compound  space group  functional  E<sub>form</sub> [eV per atom]  experimental value
Ir2CoAl3  P-3m1  r2SCAN  -0.87  -
Ba<sub>3</sub>Ca<sub>3</sub>Bi<sub>2</sub>SbH<sub>3</sub>  R32, #155  AM05  -0.76  -
Mg<sub>2</sub>Si  P4/nmm, #129  PET-OMAD-S (machine-learned potential)  -0.08  Mg2Si (Fm-3m): formation enthalpy -67 kJ/mol
CsLiZnF<sub>6</sub>  P312, #149  r2SCAN  -2.16  -